Calculated properties

DFT (r2SCAN) gives LaBiF6 (Amm2) a volume of 13.9 Å³ per atom.
r2SCAN+rVV10 predicts that Cd2P2Se6 (R-3) has a volume of 24.8 Å³ per atom.
DFT (r2SCAN) predicts that CdAl5O8 (F-43m) has a volume of 10.1 Å³ per atom.
DFT (r2SCAN) gives YBiO4 (P21/c) a volume of 13.1 Å³ per atom.
DFT (r2SCAN) gives SrMgAg2 (Pnma) a volume of 25.5 Å³ per atom.
DFT (r2SCAN) predicts that LaCdO (P4/nmm) has a volume of 24.2 Å³ per atom.
DFT (r2SCAN) gives monoclinic titanium monoxide a volume of 10.7 Å³ per atom. Experiment gives it a volume of 10.80 Å³/atom (diffraction).
DFT (r2SCAN) predicts that Mn2Pd4GaSb (R-3m) has a volume of 15.7 Å³ per atom.
DFT (r2SCAN) predicts that Y2Fe2Si2C (C2/m) has a volume of 15.7 Å³ per atom.
r2SCAN+rVV10 predicts that Y2AuIn (Fm-3m) has a volume of 24.6 Å³ per atom.
DFT (r2SCAN) gives zincblende beryllium sulfide a volume of 14.4 Å³ per atom.
r2SCAN+U gives Mg4VO5 (R-3m) a volume of 9.4 Å³ per atom.
DFT (PBEsol) gives WMoB (Fmmm) a volume of 12.0 Å³ per atom.
r2SCAN+U gives Co2P2O7 (P21/c) a volume of 10.8 Å³ per atom. As measured, Co2P2O7 (P21/c) has a volume of 10.99 Å³/atom (173 K, diffraction).
r2SCANh predicts that SrZnB2O5 (C2/c) has a volume of 10.8 Å³ per atom.
DFT (r2SCAN) predicts that Ag2HgGeTe2S2 (C2) has a volume of 27.5 Å³ per atom.
DFT (r2SCAN) predicts that tungsten digermanide (Pnma) has a volume of 15.7 Å³ per atom.
DFT (r2SCAN) gives PtIn6Ge2O9 (Fm-3m) a volume of 14.3 Å³ per atom. As measured, PtIn6Ge2O9 (Fm-3m) has a volume of 14.14 Å³/atom (293 K, diffraction).
DFT (r2SCAN) predicts that Y4Si3Se (I4/mmm) has a volume of 24.7 Å³ per atom.
PBE0 predicts that In2SiO5 (C2/c) has a volume of 12.5 Å³ per atom.
DFT (r2SCAN) predicts that Y2ScTe4 (C2/m) has a volume of 31.6 Å³ per atom.
DFT (r2SCAN) gives X2-Y2SiO5 (C2/c) a volume of 13.4 Å³ per atom. When it is measured, the volume is 13.32 Å³/atom (diffraction).
DFT (r2SCAN) predicts that LaAu2Zn3 (P6/mmm) has a volume of 19.2 Å³ per atom.
hybrid DFT (HSE06) predicts that Sm3GaO6 (Cmc21) has a volume of 14.2 Å³ per atom. In experiments on it, the volume is 14.28 Å³/atom (diffraction).